| crystal | space group | system | method | remark | result | lab value |
|---|---|---|---|---|---|---|
| graphite (C) | P6$_3$/mmc | at 2 GPa | DFT (LDA) | - | average volume per atom 8 Å^3/atom | C (P63/mmc) at ambient pressure: volume = 8.82 Å³/atom (diffraction) |
| Cd$_2$Ga$_2$Sr | I4/mmm | - | DFT-PBEsol | - | elastic stiffness c33 97.09 GPa; elastic stiffness c44 35.59 GPa; Poisson's ratio (Voigt–Reuss–Hill average) 0.253; longitudinal sound velocity v$_l$ (polycrystalline) 3.821 km s⁻¹; polycrystalline shear wave velocity 2.196 km s⁻¹; elastic Debye temperature θ$_D$ 256.3 K | - |
| AlGaInN$_3$ | P3m1 | - | DFT-PBEsol | without LO-TO splitting | highest-frequency Γ mode without LO–TO splitting 743 cm⁻¹ | - |
| rock-salt HfN | Fm$\bar{3}$m | - | DFT-PBEsol | - | average volume per atom 11 Å^3/atom | volume = 11.53 Å³/atom (diffraction) |
| Ca3Pb | Pm-3m | - | DFT-PBE | doubtful: the cell and its end members may not have kept one structure | enthalpy of mixing ΔH$_{mix}$ with respect to pure Fm$\bar{3}$m calcium and Fm$\bar{3}$m lead -388.1 meV/atom | - |
| MoH2 | I4/mmm | on the lattice of TiH2 | DFT-r2SCAN | - | direction-averaged ρλ 5.833 10⁻¹⁶ Ω m²; bulk resistivity × MFP, basal plane 5.637 10⁻¹⁶ Ω m²; ρ × λ parallel to the c axis 6.268 10⁻¹⁶ Ω m²; Poisson's ratio (Voigt–Reuss–Hill average) 0.312; longitudinal sound velocity v$_l$ (polycrystalline) 6.658 km s⁻¹; polycrystalline shear wave velocity 3.477 km s⁻¹ | - |
| zinc-blende AlAs | F$\bar{4}$3m | ε_[111] = -3%, uniaxial | DFT (LDA) | - | electron band mass 0.38 m_0 | unstrained AlAs (F-43m): electron mass = 0.71 m_e (low temperature) |
| LaSr$_3$ | Pm$\bar{3}$m | - | DFT-PBEsol | - | D(E) averaged from about 0.4 eV below to about 0.4 eV above E$_F$ 1.908 states/eV per atom; highest zone-center phonon frequency of the computed cell 117.3 cm⁻¹ | - |
| wurtzite BP | P63mc | +2% biaxial strain in the (0001) plane | r2SCAN+D3(BJ) | - | strain energy 13.31 meV/atom; mean in-plane stress σ$_∥$ (positive = tensile) 9.104 GPa | - |
| AlCoCuTi | P4mm | - | DFT-PBEsol | - | D(E) averaged from about 0.2 eV below to about 0.2 eV above E$_F$ 0.711 states/eV per atom; average Fermi velocity 2.971 10⁵ m/s; VRH shear modulus G 71.38 GPa; Hill Young's modulus E$_H$ 186.6 GPa; elastic stiffness c11 227.1 GPa; elastic stiffness c12 115.6 GPa | - |
| ScCuSn | F-43m | - | PET-MAD-S 1.6 (machine-learned potential) | - | formation energy from the elements -0.6 eV atom⁻¹ | - |
| CsF$_6$Sb | R$\bar{3}$ | - | DFT-PBEsol | - | VRH shear modulus G 6.53 GPa; Hill Young's modulus E$_H$ 16.44 GPa; elastic stiffness c11 24.33 GPa; elastic stiffness c12 5.94 GPa; elastic stiffness c13 3.78 GPa | - |